Calculated properties

At the RPBE level, CdGeSi2O7 (C2) (remark: doubtful: it includes the strain energy of another functional's geometry) shows a formation energy of -2.00 eV atom⁻¹.
At the DFT (LDA) level, MgZn2O3 (Cm) (+1.6% biaxial strain in the (001) plane) shows an a-axis lattice constant of 16.95 Å, a cell parameter along the b axis of 3.273 Å, a lattice constant c of 5.018 Å, a calculated density of 4.845 g cm⁻³, a mean nearest-neighbour (NN) spacing of 1.960 Å and a shortest bond length from O to its first coordination sphere of 1.950 Å.
At the LDA (VWN) level, BiInSe2Te (R3m) shows a calculated band gap Eg of 0.24 eV.
At the DFT (PBE) level, MoO3 (Pm-3m) (remark: without LO-TO splitting) shows an ω_max(Γ) of 518 1/cm. In experiments on MoO3 (orthorhombic alpha, Pnma), the highest zone-centre phonon is 994 cm⁻¹ (powder, micro-Raman).
According to r2SCAN+rVV10, Ga5InN6 (P3m1) has a hole eff. mass (directional harmonic avg.) of 0.600 m_e.
According to DFT (PBE), ordered Sn0.25Ge0.25Si0.5O2 (P1) (ε_biax = -0.5% in the (001) plane) has a volume per atom of 16.3 Å^3/atom.
At the DFT (PBE) level, orthorhombic tridymite (SiO2) (C2221) (-2.4% biaxial strain parallel to (100), zero out-of-plane strain) shows a calculated band gap Eg of 6.34 eV. Experiment gives unstrained SiO2 (phase not stated) a band gap of 9.0 eV (indirect).
At the SevenNet-0 (machine-learned potential) level, MnCoAs4 (P2/m) (ε_biax = -2% in the (001) plane) shows an elastic strain energy of 6.260 meV atom⁻¹ and an average in-plane stress (tensile positive) of -3.279 GPa.
At the PBE+U level, CsBe3NiF9 (P-6c2) shows a formation energy of -3.27 eV atom⁻¹.
At the DFT (PBEsol) level, fluorite-type MgF2 shows a volume per atom of 10.0 Å^3/atom. As measured, MgF2 (P42/mnm) has a volume of 10.88 Å³/atom (diffraction).
According to DFT (PBEsol), Zr5Al2C3 (R-3m) has a formation energy of -0.77 eV atom⁻¹.
According to HSEsol, ordered Mg0.25Zn0.75S (P3m1) (ε_biax = +1% in the (0001) plane) has a calculated minimum direct band gap of 3.449 eV. In experiments on Mg0.25Zn0.75S (alloy, P63mc), the band gap is 3.95 eV (film, 300 K, optical transmission).
According to DFT (LDA), ordered AlP0.5As0.5 (P-4m2) (cell parameters taken from Ga2PAs) has a hole eff. mass (directional harmonic avg.) of 0.284 m_e.
At the DFT (PBE) level, Hf2Zr3TiN6 (Cm) (+1.5% biaxial strain in the (001) plane) shows a N(E) within ~0.4 eV of EF of 0.358 states/eV per atom.
According to DFT (LDA), Ca2VN3 (C2/c) (ε_biax = +2.25% in the (001) plane) has a calculated minimum direct band gap of 1.764 eV.
At the GFN1-xTB (tight binding) level, Ga4AlPAs4 (R3m) (+2% biaxial strain in the (0001) plane) shows an elastic strain energy of 6.918 meV atom⁻¹ and an average in-plane stress (tensile positive) of 2.332 GPa.